DFT results

[AM05] spodumene (AlLiSi2O6): bulk modulus = 134 GPa; vs measured: bulk modulus = 117 GPa (spodumene, Reuss average from single-crystal elastic constants)
[MS2] zircon-type lutetium orthophosphate (I4_1/amd): bulk modulus = 165 GPa; vs measured: bulk modulus = 169.3 GPa (Hill average of elastic constants measured by Brillouin scattering)
[vdW-DF3-opt2] rhombohedral B4C (R-3m): bulk modulus = 230 GPa; vs measured: bulk modulus = 247 GPa
[r2SCAN+D3] dhcp lanthanum (P6_3/mmc): bulk modulus = 23 GPa; vs measured: bulk modulus = 27.9 GPa (α, dhcp)